First-principles data

C4H9NSe3 (space group P212121) was studied in rVV10, where its volume equals 13.3 Å³ per atom.
Cu3HgTe4 (space group #215) was studied in SevenNet-l3i5 (machine-learned potential), where its volume equals 24.8 Å³ per atom.
Within PET-OMat-S (machine-learned potential), Y8AsP3Sb4 (space group #139) is found to have a volume of 26.7 Å³ per atom.
Ir3In4 (space group #166) was studied in HSE06, where its volume equals 18.4 Å³ per atom.
Within LDA, Pb3SnSe3Te (space group #38) (-3% (001) biaxial strain) is found to have a volume of 27.0 Å³ per atom.
Cu3VSSe3 (space group R3m) was studied in optB88-vdW, where its volume equals 21.6 Å³ per atom.
W2Se (space group #12) was studied in r2SCAN, where its volume equals 18.2 Å³ per atom.
Within WC, Li6AsP (space group #187) is found to have a volume of 15.6 Å³ per atom.
Within CHGNet 0.3.0 (machine-learned potential), FeCoPdNi (space group #10) (+1% (001) biaxial strain) is found to have a volume of 12.4 Å³ per atom.
Mn2C (space group #58) (+1.6% strain applied along the [010] axis) was studied in WC, where its volume equals 9.5 Å³ per atom.
KTaSe2 (space group #194) was studied in MACE-MPA-0 (machine-learned potential), where its volume equals 23.0 Å³ per atom.
As measured, TiTe2 (P-3m1) has a volume of 26.76 Å³/atom (diffraction). Within rev-vdW-DF2, TiTe2 (titanium ditelluride) (space group #186) is found to have a volume of 27.0 Å³ per atom.